Simulation summary

Crystal  Space group  System  Theory  Remark  Result  lab value
Ba9AgCd4Sb9  Pmc21  -  HSE06  -  calculated bandgap 0.50 eV  -
Th$_{2}$Rb$_{7}$Se$_{9}$  P2/m  -  r2SCAN  -  shear modulus 11 GPa; modulus of elasticity 29 GPa  -
Y$_{6}$SbS$_{6}$  R$\bar{3}$  -  r²SCAN, from the optical spectrum  -  Drude plasma frequency 3.77 eV  -
CaMgPtO4  Pnma  -  r2SCAN  -  net spin moment 0.00 μB per atom  -
BeZnGe$_{2}$N$_{4}$  I$\bar{4}$  -  r2SCAN  -  ΔH$_{f}$ -0.51 eV/atom  -
Sc3TiRh4AsTe3  P-42m  -  Meep, on r²SCAN with the gap of HSE06  -  extinction ratio of the wire grid at 365 nm 50.6 dB; transmission of the wire grid at 365 nm 60 %  -
BeNa$_{2}$F$_{4}$  Cmcm  -  r2SCAN  -  calculated bandgap 7.52 eV  -
Pd$_{4}$Sr$_{5}$S  Immm  -  r2SCAN  -  ΔH$_{f}$ -0.94 eV/atom  -
Ti$_{3}$Bi$_{4}$O$_{12}$  Aea2  -  HSE06  -  calculated lowest direct bandgap 4.10 eV; calculated band gap in the presence of spin-orbit coupling 3.51 eV; density 7.90 g cm⁻³; signed distance to the hull of all other phases (positive above) 2 meV/atom  band gap 3.33 eV (orthorhombic layered perovskite (Aurivillius), powder, UV-vis diffuse reflectance spectroscopy), density 7.85 g/cm³ (orthorhombic)
MoGaO$_{3}$  P6$_{3}$/mmc  temperature: 300, grain: 20  r²SCAN+U  without scattering by spins  lattice thermal conductivity along the most conductive direction at room temperature (BTE, r2SCAN+U) 54.18 W m⁻¹ K⁻¹; directionally averaged isotopically pure lattice thermal conductivity κ$_{lat}$ at room temperature from the Boltzmann transport equation with r²SCAN+U 53.39 W m⁻¹ K⁻¹; κ$_{L}$ along a at room temperature (BTE, r2SCAN+U) 54.18 W m⁻¹ K⁻¹; lattice thermal conductivity along the b axis at room temperature (BTE, r2SCAN+U) 54.18 W m⁻¹ K⁻¹; r²SCAN+U Boltzmann transport lattice thermal conductivity κ$_{lat}$ along [001] at room temperature 44.22 W m⁻¹ K⁻¹  -
InBiS$_{2}$  P6$_{3}$/mmc  -  HSE06 with spin-orbit coupling  -  HSE06+SOC band gap 0.09 eV; signed inversion gap at the HSE06 level (positive if normal, negative if inverted) -4.86 eV; HSE06 topological band gap 0.00 eV  -
CsTaW$_{6}$SbO$_{26}$N  R3  -  r²SCAN+U  -  density 5.93 g cm⁻³; signed distance to the hull of all other phases (positive above) 39 meV/atom  -
InScN$_{2}$  P$\bar{6}$m2  temperature: 300, mass of: Sc, mass: 115.0  Boltzmann equation in r²SCAN, with Sc's mass set to 115  -  coherence fraction κ$_{C}$/(κ$_{P}$ + κ$_{C}$) at room temperature from r2SCAN BTE calculations with one element's mass modified 0.39 %; four-phonon contribution to the total scattering rate of heat-carrying phonons at room temperature with one element's mass modified (BTE, r2SCAN) 9.7 %; Λ$_{50}$ at room temperature (phonon BTE, r2SCAN, mass of one element changed) 112.7 nm; a-axis lattice thermal conductivity κ$_{lat}$ at room temperature with mass substitution on one element (r2SCAN, phonon BTE) 27.51 W m⁻¹ K⁻¹; b-axis lattice thermal conductivity at room temperature (BTE, r2SCAN) with the atomic mass of one element changed 27.51 W m⁻¹ K⁻¹; phonon thermal conductivity in the c direction at room temperature from the BTE with r2SCAN force constants and one element assigned a different mass 39.04 W m⁻¹ K⁻¹  -
Y$_{2}$Bi$_{12}$O$_{26}$Te$_{6}$S  Fmm2  -  r²SCAN+rVV10 with the gap of HSE06, with independent particles  -  extinction coefficient k of the film at 248 nm 1.66; n (film, λ = 248 nm) 2.73  -
TcZr$_{8}$  C2/m  spin-orbit: if heavy  anisotropic Eliashberg theory in r²SCAN  -  anisotropic Eliashberg T$_{c}$ (r2SCAN, with any spin-orbit correction) 3.8 K  -
Al$_{3}$MgGeN$_{5}$  Pmn2$_{1}$  -  r²SCAN, of the electrons alone, at long wavelengths  -  optical birefringence 0.044; optical index n 2.091  -